{"compound": "cubic SnCo7", "space_group": "Fm-3m", "method": "optB88-vdW+SOC", "near-Fermi-level density of states (DOS, window half-width ≈ 0.2 eV) [states/eV per atom]": 1.378, "max. atomic spin moment m_s [μB]": 1.679, "largest orbital moment magnitude on any atom [μB]": 0.084}
{"compound": "tetragonal Al4SnRhSc", "space_group": "P4/mmm", "system": "-0.5% biaxial strain in the (100) plane", "method": "SOGGA", "near-Fermi-level density of states (DOS, window half-width ≈ 0.2 eV) [states/eV per atom]": 0.338, "E(ε) − E(0) [meV/atom]": 0.680, "average in-plane stress (tensile positive) [GPa]": -1.180}
{"compound": "rhombohedral Zr2Se3", "space_group": "R-3", "method": "rVV10", "near-Fermi-level density of states (DOS, window half-width ≈ 0.2 eV) [states/eV per atom]": 0.471}
{"compound": "rhombohedral BiTaLi2Se6", "space_group": "R-3", "method": "HSE", "remark": "doubtful", "near-Fermi-level density of states (DOS, window half-width ≈ 0.2 eV) [states/eV per atom]": 0.518}
{"compound": "tetragonal GaFeCr2N", "space_group": "P4/mmm", "system": "+2.4% biaxial strain in the (001) plane, other dimensions held", "method": "rMS-RPBEl", "remark": "doubtful", "near-Fermi-level density of states (DOS, window half-width ≈ 0.2 eV) [states/eV per atom]": 0.730, "degree of spin polarisation around E_F [%]": -36.26, "max. atomic spin moment m_s [μB]": 2.356, "E(ε) − E(0) [meV/atom]": 15.99, "average in-plane stress (tensile positive) [GPa]": 7.711}
{"compound": "LiNi5", "space_group": "P-62m", "method": "LDA", "near-Fermi-level density of states (DOS, window half-width ≈ 0.2 eV) [states/eV per atom]": 1.486, "degree of spin polarisation around E_F [%]": -71.33, "max. atomic spin moment m_s [μB]": 0.585}
{"compound": "tetragonal ZnInCo2Ir2Hf2", "space_group": "P-4m2", "method": "GGA-PBEsol", "near-Fermi-level density of states (DOS, window half-width ≈ 0.2 eV) [states/eV per atom]": 0.415, "degree of spin polarisation around E_F [%]": -10.16, "max. atomic spin moment m_s [μB]": 0.620}
{"compound": "hexagonal Ru2Te", "space_group": "P63/mmc", "method": "GGA-PBEsol", "near-Fermi-level density of states (DOS, window half-width ≈ 0.2 eV) [states/eV per atom]": 0.948, "Voigt–Reuss–Hill shear modulus [GPa]": 53.60, "Young's modulus E in the Hill approximation [GPa]": 147.2, "stiffness matrix element C11 [GPa]": 277.1, "stiffness matrix element C12 [GPa]": 197.4, "stiffness matrix element C13 [GPa]": 142.8}
{"compound": "tetragonal YSi2", "system": "+0.5% biaxial strain in the (110) plane", "method": "r²SCAN", "near-Fermi-level density of states (DOS, window half-width ≈ 0.2 eV) [states/eV per atom]": 0.402, "E(ε) − E(0) [meV/atom]": 0.511, "average in-plane stress (tensile positive) [GPa]": 0.843}
{"compound": "trigonal Y2O", "space_group": "P-3m1", "method": "BLYP", "near-Fermi-level density of states (DOS, window half-width ≈ 0.2 eV) [states/eV per atom]": 1.195, "avg. Fermi velocity v_F [10⁵ m/s]": 2.561}
{"compound": "rhombohedral Hf2TaC2", "space_group": "R-3m", "system": "on the lattice of TaV2C2", "method": "r2SCAN+rVV10", "near-Fermi-level density of states (DOS, window half-width ≈ 0.2 eV) [states/eV per atom]": 0.371}
{"compound": "Pt6GeSi2", "space_group": "Fmmm", "system": "-0.8% biaxial strain in the (001) plane", "method": "rSCAN", "near-Fermi-level density of states (DOS, window half-width ≈ 0.2 eV) [states/eV per atom]": 0.254}
{"compound": "orthorhombic CuAuY2", "space_group": "Pmc21", "method": "BLYP", "near-Fermi-level density of states (DOS, window half-width ≈ 0.2 eV) [states/eV per atom]": 0.786}
{"compound": "monoclinic PbSnAu4K4", "space_group": "C2", "method": "HSE", "near-Fermi-level density of states (DOS, window half-width ≈ 0.2 eV) [states/eV per atom]": 0.204}
{"compound": "tetragonal Cu3MoTi4", "space_group": "P4/mmm", "system": "-0.8% uniaxial strain along [100]", "method": "r²SCAN", "near-Fermi-level density of states (DOS, window half-width ≈ 0.2 eV) [states/eV per atom]": 0.784, "degree of spin polarisation around E_F [%]": 0.98, "max. atomic spin moment m_s [μB]": 0.757, "E(ε) − E(0) [meV/atom]": 0.574, "axial stress under uniaxial loading (tensile positive) [GPa]": -1.027}
{"compound": "hexagonal ZrPo", "space_group": "P63/mmc", "method": "GGA-PBEsol", "remark": "doubtful: the average over energy may be far from the value at the Fermi level itself, and can even change the other way", "near-Fermi-level density of states (DOS, window half-width ≈ 0.2 eV) [states/eV per atom]": 0.484}
{"compound": "TiZr2C2", "space_group": "Immm", "system": "+1% biaxial strain in the (001) plane", "method": "r2SCAN+SOC", "near-Fermi-level density of states (DOS, window half-width ≈ 0.2 eV) [states/eV per atom]": 0.501}
{"compound": "tetragonal Al2CuCo", "space_group": "I4/mmm", "system": "+2% uniaxial strain along [110], other dimensions held", "method": "LAK", "near-Fermi-level density of states (DOS, window half-width ≈ 0.2 eV) [states/eV per atom]": 0.483}
{"compound": "cubic TlCdLi2", "space_group": "F-43m", "method": "r²SCAN", "near-Fermi-level density of states (DOS, window half-width ≈ 0.2 eV) [states/eV per atom]": 0.248, "avg. Fermi velocity v_F [10⁵ m/s]": 11.28}
{"compound": "tetragonal AgMn2Hf3", "space_group": "P4/mmm", "system": "at 10 GPa", "method": "HSE", "near-Fermi-level density of states (DOS, window half-width ≈ 0.2 eV) [states/eV per atom]": 0.367}
{"compound": "monoclinic Ta4HfC3N", "space_group": "Cm", "system": "+1% uniaxial strain along [100], other dimensions held", "method": "MVS", "near-Fermi-level density of states (DOS, window half-width ≈ 0.2 eV) [states/eV per atom]": 0.408}
{"compound": "AlFe2B2 MAB phase", "system": "+5.4% shear strain between [100] and [001]", "measured": "unstrained AlFe2B2 (Cmmm): ordered moment = 1.19 μB (powder, for Fe, 2 K, saturation magnetization per Fe atom)", "method": "r²SCAN", "near-Fermi-level density of states (DOS, window half-width ≈ 0.2 eV) [states/eV per atom]": 0.142, "degree of spin polarisation around E_F [%]": 64.08, "max. atomic spin moment m_s [μB]": 1.602}
{"compound": "rock-salt HgO", "space_group": "Fm-3m", "system": "at 8 GPa", "method": "HSE", "near-Fermi-level density of states (DOS, window half-width ≈ 0.2 eV) [states/eV per atom]": 0.245, "avg. Fermi velocity v_F [10⁵ m/s]": 3.424}
{"compound": "tetragonal Ir3ZrY2", "space_group": "P4/mmm", "system": "+2% biaxial strain in the (001) plane", "method": "r²SCAN", "remark": "doubtful", "near-Fermi-level density of states (DOS, window half-width ≈ 0.2 eV) [states/eV per atom]": 0.593, "E(ε) − E(0) [meV/atom]": 11.82}
{"compound": "isoferroplatinum (Pt3Fe)", "system": "+1.6% biaxial strain in the (001) plane", "measured": "unstrained Pt3Fe (Cu3Au type, Pm-3m): ordered moment = 3.3 μB (for Fe, 0 K, saturation moment)", "method": "LDA", "remark": "not the ground state", "near-Fermi-level density of states (DOS, window half-width ≈ 0.2 eV) [states/eV per atom]": 1.285, "avg. Fermi velocity v_F [10⁵ m/s]": 2.950, "degree of spin polarisation around E_F [%]": -41.33, "max. atomic spin moment m_s [μB]": 3.008, "orbital moment of the most magnetic element [μB]": 0.112, "E(ε) − E(0) [meV/atom]": 6.645}
{"compound": "trigonal Zr2Hf2CN3", "space_group": "P3m1", "method": "TPSS", "near-Fermi-level density of states (DOS, window half-width ≈ 0.2 eV) [states/eV per atom]": 0.258}
{"compound": "orthorhombic Na4Si3Ge", "space_group": "Pmm2", "system": "+1% biaxial strain in the (010) plane", "method": "r2SCAN-L", "near-Fermi-level density of states (DOS, window half-width ≈ 0.2 eV) [states/eV per atom]": 0.279}
{"compound": "Zr2Pt3Pd3", "space_group": "Pmmm", "method": "r²SCAN", "near-Fermi-level density of states (DOS, window half-width ≈ 0.2 eV) [states/eV per atom]": 0.173}
{"compound": "orthorhombic Pd2B", "space_group": "Pnnm", "system": "at 4 GPa", "method": "GGA-PBEsol", "near-Fermi-level density of states (DOS, window half-width ≈ 0.2 eV) [states/eV per atom]": 0.267}
{"compound": "tetragonal Eu4GeSTe4", "space_group": "I4mm", "method": "r²SCAN", "near-Fermi-level density of states (DOS, window half-width ≈ 0.2 eV) [states/eV per atom]": 1.001, "degree of spin polarisation around E_F [%]": 94.89, "max. atomic spin moment m_s [μB]": 6.923}
{"compound": "tetragonal Ga2Ir2Cd", "space_group": "P4/mbm", "system": "on the lattice of MgIr2Ga2", "method": "SCAN", "near-Fermi-level density of states (DOS, window half-width ≈ 0.2 eV) [states/eV per atom]": 0.240}
{"compound": "orthorhombic CuFeNiCo", "space_group": "Pmm2", "system": "+1.5% biaxial strain in the (001) plane", "method": "GGA-PBEsol", "near-Fermi-level density of states (DOS, window half-width ≈ 0.2 eV) [states/eV per atom]": 0.799, "degree of spin polarisation around E_F [%]": -56.48, "max. atomic spin moment m_s [μB]": 2.556, "E(ε) − E(0) [meV/atom]": 5.466, "average in-plane stress (tensile positive) [GPa]": 5.447}